DFT results

In4AlAsSb4 (space group R3m) was studied in TPSS, where its calculated bandgap energy equals 0.00 eV.

Within r²SCAN+D3(BJ), B2NP (space group Cmm2) is found to have a directional harmonic mean hole mass ⟨1/mh*⟩⁻¹ of 0.499 m0.

Within r2SCAN meta-GGA, Si4C3Ge (space group Amm2) (+1% [001] uniaxial strain) is found to have an atomic volume of 12.7 Å³ per atom.

Mg2SnGeO6 (space group R3) was studied in SevenNet-l3i5 (machine-learned potential) (remark: without LO-TO splitting), where its highest phonon wavenumber at q = 0 (without LO–TO splitting) equals 677 cm-1.

PtCo2Fe (space group Pmmm) was studied in DFT (PBEsol), where its formation energy from the elements equals -0.03 eV atom⁻¹.

AgCrS2 (space group R3m) (+2% uniaxial strain along [0001]) was studied in DFT (PBEsol), where its magnetic moment equals 0.75 μ_B/atom.

SnNb2O6 (space group P-3m1) (under 6 GPa pressure) was studied in GW (G0W0@PBE), where its calculated smallest direct gap equals 1.811 eV.

Ga2InSb3 (space group Imm2) ((001)-plane biaxial strain: -2%) was studied in PBE+D3(BJ), where its elastic strain energy equals 5.901 meV per atom and its average of the two in-plane principal stresses (tension taken as positive) equals -1.513 GPa.

Within PET-OMat-S (machine-learned potential), Ti3NbSi2Ge2 (space group Pmmm) is found to have an atomic volume of 15.8 Å³ per atom.

Within PBE+D3(BJ), ZnHgCdS3 (space group P3m1) ((0001) biaxial strain, ε∥ = +2%, ε⊥ = 0) is found to have an elastic strain energy of 7.355 meV per atom and an average of the two in-plane principal stresses (tension taken as positive) of 2.510 GPa.

An isolated sheet of ordered W0.5Mo0.5Te2 was studied in Stillinger-Weber (force field), where its average in-plane Young's modulus Y2D equals 82.17 N/m.

CrMoO6 (space group Amm2) ((001)-plane biaxial strain: +1.5%) was studied in DFT (PBEsol), where its directional harmonic mean hole mass ⟨1/mh*⟩⁻¹ equals 1.514 m0, its elastic strain energy equals 3.360 meV per atom and its average of the two in-plane principal stresses (tension taken as positive) equals 2.824 GPa.

Within r2SCAN meta-GGA, S3O4 (space group Pmmm) (remark: doubtful) is found to have a density of states N(E) averaged over approximately EF ± 0.4 eV of 0.421 states/eV per atom.

Within r2SCAN meta-GGA, PtMn (space group P4/mmm) (-1% biaxial strain in the (110) plane) (remark: not the ground state) is found to have a density of states N(E) averaged over approximately EF ± 0.2 eV of 0.249 states/eV per atom, an average Fermi velocity of 9.488 10⁵ m/s, a spin polarization ratio near the Fermi energy of -7.00 % and a maximum atom-resolved spin moment of 4.009 Bohr magnetons. Measurements on unstrained PtMn (tetragonal, P4/mmm) find an ordered moment of 4.3 μB (for Mn, 290 K).

Within HSE06 hybrid DFT, ordered Hf0.5Ti0.5Cl4 (space group P2) is found to have a calculated bandgap energy of 3.63 eV.

AlCoTi4N2 (space group P-6m2) (under 1.5 GPa pressure) was studied in DFT-LDA, where its density of states N(E) averaged over approximately EF ± 0.2 eV equals 0.734 states/eV per atom.

Within PBEsol0, ScGa5N6 (space group R3) (in the unit cell of Ga5AlN6) is found to have a calculated bandgap energy of 4.59 eV.

Within PET-MAD-S 1.6 (machine-learned potential), Ag3SCl (space group R3) is found to have an atomic volume of 21.9 Å³ per atom.

Within r2SCAN meta-GGA, TeMoSe6 (space group Pmm2) (remark: doubtful: it includes the strain energy of another functional's geometry) is found to have a formation energy from the elements of 0.20 eV atom⁻¹.

SnSi5Ge6 (space group P3m1) ((0001)-plane biaxial strain: -1.5%) was studied in DFT (PBEsol), where its atomic volume equals 21.9 Å³ per atom.

rock-salt HfN (space group Fm-3m) was studied in DFT-LDA, where its density of states N(E) averaged over approximately EF ± 0.2 eV equals 0.301 states/eV per atom and its average Fermi velocity equals 11.01 10⁵ m/s.

AlY2As3 (space group P-6m2) was studied in DFT (PBEsol), where its density ρ equals 5.299 g/cm³, its mean distance to the closest neighbouring atom equals 2.798 Å, its lattice parameter a equals 3.923 Å, its c lattice constant equals 10.10 Å and its ⟨dNN⟩ (Al site, 6-fold coordination) equals 2.730 Å.

orthorhombic FeMnP was studied in DFT (PBE), where its maximum atom-resolved spin moment equals 2.520 Bohr magnetons. Experimentally, FeMnP (Pnma) has an ordered moment of 2.6 μB (for Mn).

Within r2SCAN meta-GGA, InF3 (space group R-3c) (remark: doubtful: two programs disagree under PBEsol) is found to have a calculated bandgap energy of 5.07 eV. Experimentally, it has a band gap of 8.2 eV.